Computed values

According to DFT-LDA, In4SbN3 in P-43m has an enthalpy of formation of 0.0 eV per atom.
According to HSE06 hybrid DFT, Fr2CuAgS3O in Cm has a volume per atom of 35 Å3/atom.
At the DFT (PBEsol) level, rhombohedral potassium metaniobate in R3m shows a volume per atom of 13 Å3/atom. In the lab, KNbO3 (P4mm) shows a volume of 12.98 Å³/atom (diffraction).
At the MS-B86bl level, B4N2PAs in P3m1 (+2.25% shear strain between [11-20] and [0001]) shows a DOS within ~0.2 eV of EF of 0.050 states/eV per atom, an E(ε) − E(0) of 2.202 meV atom⁻¹ and a shear stress of 3.317 GPa.
According to PET-OMat-S (machine-learned potential), CoAlGe in P4/nmm (-1% biaxial strain in the (110) plane) has an E(ε) − E(0) of 2.199 meV atom⁻¹ and a direction-averaged in-plane stress σip (positive for tension) of -2.539 GPa.
According to PBE0, CaGeTe2 in P1 has a computed bandgap of 2.0 eV.
At the MACE-MPA-0+D3(BJ) (machine-learned potential) level, sulfurous oxychloride in P2_1/m (at 4 GPa) shows a frequency of the lowest Γ-point optical mode (negative values denote imaginary frequencies) of 68.41 cm^-1.
According to DFT (PBEsol), Ca2Mg3Pd in R-3m has a frequency of the lowest Γ-point optical mode (negative values denote imaginary frequencies) of 46.44 cm^-1, a phonon-limited basal-plane resistivity at room temperature of 14.84 uOhm cm, a 300 K lattice-scattering resistivity along c of 13.73 uOhm cm, a total EPC strength λ of 0.282 and a 300 K electron mean free path of 10.27 nm.
According to GW (G0W0@PBEsol), ZnBi2TiO6 in R3 has a computed direct gap Eg,dir of 4.102 eV.
At the rev-vdW-DF2 level, CuNb2Sb3 in P-4m2 (-1.5% uniaxial strain along [001]) shows a DOS within ~0.2 eV of EF of 0.558 states/eV per atom, an E(ε) − E(0) of 2.555 meV atom⁻¹ and an applied uniaxial stress (σ > 0 for tension) of -2.809 GPa.
At the DFT (PBEsol) level, KInO2 in P6_3/mmc (+1% biaxial strain in the (11-20) plane) shows a volume per atom of 15 Å3/atom.
According to DFT (PBEsol), Ba2BeN2 in I4/mmm (+1.5% uniaxial strain along [100]) has a frequency of the lowest Γ-point optical mode (negative values denote imaginary frequencies) of 58.34 cm^-1.